Computed values

crystal & symmetry & system & expt. & theory & remark & result \\
\hline
Y4FeRuNi2 & I4/mmm & (110)-plane biaxial strain: -0.75% & - & r2SCAN & - & mean atomic volume 18.9 A^3/atom \\
Fr5CuO2S & P4/mmm & - & - & HSE06 & - & computed E_gap 1.60 eV \\
YBi3O4Se2 & Amm2 & +1% biaxial strain in the (001) plane & - & PET-MAD-S 1.6 (machine-learned potential) & - & mean atomic volume 18.6 A^3/atom \\
BaMoO4 & Cmcm & - & BaMoO4 (I41/a): volume 16.67 Å³/atom (298 K, diffraction) & r2SCAN & - & mean atomic volume 19.1 A^3/atom \\
MgSc2Ir & P4/mmm & - & - & LDA & - & mean atomic volume 19.4 A^3/atom \\
Zr3TaN & Pm-3m & - & - & HISS+SOC & - & mean atomic volume 18.1 A^3/atom \\
Ni2Zn2Ge & P-3m1 & - & - & PBEsol & - & lowest zone-center optical phonon frequency (negative if imaginary) 122.7 cm⁻¹; ρ_ab (phonon-limited, 300 K) 7.793 micro-ohm cm; phonon-limited electrical resistivity ρ_c at room temperature 13.26 micro-ohm cm; EPC constant λ 0.297; average distance an electron travels between collisions at room temperature 10.51 nm \\
B1 radium selenide & - & - & - & optB88-vdW & - & mean atomic volume 39.6 A^3/atom \\
RbCd2BO3Br2 & R32 & - & - & PBEsol & - & mean electronic dielectric constant ε_∞ 2.727; direction-averaged n(0) 1.651; signed birefringence (n_ε − n_ω) 0.036 \\
LaCo2GeSi & I4mm & - & - & r2SCAN+rVV10 & - & electronic DOS in a window of about ±0.2 eV centered on the Fermi energy 0.642 states/eV per atom \\
Cs3Ag2Br & P4/mmm & - & - & r2SCAN & doubtful & electron band mass 0.35 m₀ \\
InAu2AsSe4 & P1 & - & - & evGW0@r2SCAN & - & computed minimum direct band gap 1.431 eV \\